{"compound": "GeSiCSn", "space_group": "Cm", "system": "at 5 GPa", "method": "LDA", "density of states within about 0.2 eV of the Fermi level [states/eV per atom]": 0.318}
{"compound": "Cu2PdSn", "space_group": "P21/m", "method": "LDA", "density of states within about 0.2 eV of the Fermi level [states/eV per atom]": 0.361}
{"compound": "germanium(II) sulfide (GeS)", "system": "atomically thin sheet, isotropic in-plane strain of +2.4%", "method": "PBE", "remark": "doubtful: it relaxed to a cell whose proportions differ from the given one's by over 8%", "ionization potential [eV]": 5.17}
{"compound": "cubic scandium dodecaboride", "system": "under biaxial strain of -1.5% in the (110) plane", "method": "PET-MAD-S 1.6 (machine-learned potential)", "volume [Å³ per atom]": 7.6, "expt.": "unstrained ScB12 (Fm-3m): volume 7.80 Å³/atom (diffraction)"}
{"compound": "HfSnS2Se2", "system": "sheet, +1.5% biaxial strain in its plane", "method": "r2SCAN", "work function [eV]": 6.25}
{"compound": "PdAl2", "space_group": "Fm-3m", "method": "LDA", "density of states within about 0.2 eV of the Fermi level [states/eV per atom]": 0.391, "mean Fermi velocity [10⁵ m/s]": 10.48}
{"compound": "η-carbide Mo4Ni2C", "method": "PBE", "largest spin moment on one atom [μB]": 0.000}
{"compound": "ScFeO3", "space_group": "P4mm", "method": "PBEsol", "remark": "not the ground state", "formation energy [eV per atom]": -2.12}